Computed values

compound & symmetry & case & experiment & functional & result \\
\hline
Zn6SeSTe4 & I222 & -2.4% biaxial strain in the (010) plane & - & HSE & theoretical bandgap 1.2 eV \\
Bi$_{2}$InSe$_{4}$Cl & C2/m & - & - & PBEsol+D3 & volume 25 Å3/atom \\
zincblende HgTe & - & under 6 GPa pressure & HgTe (F-43m) at ambient pressure: volume 33.70 Å³/atom (diffraction) & BLYP & volume 34 Å3/atom \\
SrH$_{4}$O$_{2}$Cl$_{2}$ & C2/m & - & SrH4O2Cl2 (C2/c): refractive index 1.594 (at 589 nm) & LDA & ε$_{∞}$ (isotropic average) 2.575; long-wavelength refractive index n$_{∞}$ averaged over polarisation directions 1.605 \\